DFT results

* ScGaO₃ (R32): TPSS E_f -2.72 eV/atom
* MgCd₂Zn₃O₆ (Cm): r²SCAN+D3(BJ)-ATM E_f -1.65 eV/atom
* TiBiRu₂O₆ (R3): WC (remark: doubtful: it includes the strain energy of another functional's geometry) E_f -1.43 eV/atom
* Sb2Se3 (Pnma): PBE+D3(BJ) E_f -0.26 eV/atom [measured: formation enthalpy -127.9 kJ/mol (powder, 298.15 K, direct-synthesis block calorimetry)]
* In₂Ga₂Sb₃P (Fmm2): SCAN (remark: doubtful: it includes the strain energy of another functional's geometry) E_f -0.18 eV/atom
* AgAl (R3̄m): PET-MAD-S 1.6 (machine-learned potential) E_f -0.04 eV/atom
* InGaSeTe (Cm), 2D slab, layer count 1: r²SCAN+D3(BJ)-ATM+SOC (remark: doubtful: it includes the strain energy of another functional's geometry) E_f -0.46 eV/atom
* TiNbC₂ (P4/mmm): DFT (PBEsol) E_f -0.81 eV/atom
* lithium thiogallate (Pna2₁): DFT (PBEsol) E_f -1.04 eV/atom
* Mg₂CdCuZn₄O₈ (Pm): DFT-LDA E_f -1.81 eV/atom
* Ta₅NbSb₂ (P4̄m2): MACE-MPA-0 (machine-learned potential) E_f -0.13 eV/atom
* MgCdZn₂S₄ (P3m1): DFT (PBE) (remark: doubtful: it includes the strain energy of another functional's geometry) E_f -0.87 eV/atom
* Mo3ReS8 (Cm), sheet, 1 layer: PBE+D3(BJ) E_f -0.77 eV/atom
* CaTi2O4 (Cmcm): DFT (PBE) E_f -2.96 eV/atom
* NbCu (P6₃/mmc): DFT (PBE) (remark: doubtful: it includes the strain energy of another functional's geometry) E_f 0.59 eV/atom
* rutile osmium dioxide: DFT (PBEsol) E_f -0.97 eV/atom [measured: formation enthalpy -70.4 kcal/mol (298 K)]
* Mo₂S₃Te, 2D slab: r2SCAN meta-GGA E_f -0.79 eV/atom
* In2Ga2As3Sb (Amm2): PBE+D3(BJ) E_f -0.17 eV/atom
* Ti₃Co₂NiGeSi₂ (Pm): DFT (PBEsol) E_f -0.80 eV/atom
* Ge₃Sb₆Se₂STe₉, 2D slab: PET-OMat-S (machine-learned potential) E_f -0.14 eV/atom
* In₂Ga₂SbP₃ (Cmm2): DFT (PBE) E_f -0.21 eV/atom
* Lu₃Pt₃InSn₂ (Amm2): r2SCAN meta-GGA E_f -1.13 eV/atom
* M'-yttrium tantalate (P2/c): DFT (PBE) E_f -3.25 eV/atom [measured: formation enthalpy -2067 kJ/mol (M' monoclinic, powder, 298 K, oxide melt solution calorimetry with literature oxide enthalpies)]
* HfTa₂Si₆ (C222): SevenNet-0 (machine-learned potential) E_f -0.49 eV/atom